Calculated properties

When CaMg2Bi2 (P-3m1) is calculated with PBE, the hole effective mass (harmonic mean over directions) is 0.084 m_0, the isotropic shear modulus μ (Hill approximation) is 22.40 GPa, the polycrystalline Young's modulus (Hill) is 55.47 GPa, the elastic stiffness coefficient c11 is 67.90 GPa and the elastic stiffness coefficient c12 is 23.96 GPa. Experimentally, it has a hole mass of 0.46 m_e (single crystal, density-of-states mass from room-temperature Seebeck and Hall data).
When Ba2HfZrO6 (Fm-3m) (+3% uniaxial strain along [110], other dimensions held) is calculated with PBE, the hole effective mass (harmonic mean over directions) is 1.258 m_0, the total energy per atom referenced to zero strain is 10.74 meV per atom and the σ_uniaxial (tensile > 0) is 7.730 GPa.
We ran r²SCAN on matlockite-type SrFCl (+2.4% biaxial strain in the (001) plane, other dimensions held) (remark: doubtful) and found that its hole effective mass (harmonic mean over directions) is 1.704 m_0.
When BaSrZr2O6 (P4/mmm) (+3.6% biaxial strain in the (001) plane) is calculated with PBEsol (remark: doubtful), the hole effective mass (harmonic mean over directions) is 1.305 m_0.